{"compound": "Sn4GeTe5", "space_group": "I4, tetragonal", "method": "SevenNet-l3i5 (machine-learned potential)", "volume [Å3/atom]": 32.2}
{"compound": "NbO2At", "space_group": "Cmcm, orthorhombic", "method": "r2SCAN+D3(BJ)", "volume [Å3/atom]": 19.8}
{"compound": "MoTi3Si4", "space_group": "Pmm2, orthorhombic", "method": "DFT (PBEsol)", "volume [Å3/atom]": 14.5}
{"compound": "WSn2", "space_group": "I4/mcm, tetragonal", "method": "r2SCAN meta-GGA", "volume [Å3/atom]": 20.8}
{"compound": "Zr2AlSi2", "space_group": "C2/c, monoclinic", "method": "r2SCAN meta-GGA", "volume [Å3/atom]": 17.0}
{"compound": "NiAs-type NbS", "experimental value": "volume = 15.42 Å³/atom (diffraction)", "method": "HSEsol", "volume [Å3/atom]": 14.9}
{"compound": "YScO3", "space_group": "P63/mmc, hexagonal", "method": "r2SCAN+D3(BJ)", "volume [Å3/atom]": 13.4}
{"compound": "Cu2CdPbS2Se2", "space_group": "C2, monoclinic", "method": "HSE03", "volume [Å3/atom]": 23.9}
{"compound": "InGaN2", "space_group": "R3m, rhombohedral", "method": "r2SCAN-L", "volume [Å3/atom]": 13.6}
{"compound": "VSn", "space_group": "I4/mmm, tetragonal", "method": "vdW-DF3-opt1", "volume [Å3/atom]": 18.7}
{"compound": "Li3CeBi2", "space_group": "P-3m1, trigonal", "system": "ε_biax = -0.75% in the (10-10) plane", "experimental value": "unstrained Li3CeBi2 (P-3m1): volume = 23.63 Å³/atom (200 K, diffraction)", "method": "r2SCAN meta-GGA", "volume [Å3/atom]": 23.9}
{"compound": "RbNbO3", "space_group": "R3m, rhombohedral", "experimental value": "RbNbO3 (P-1): volume = 17.27 Å³/atom (diffraction)", "method": "DFT (PBEsol)", "volume [Å3/atom]": 13.4}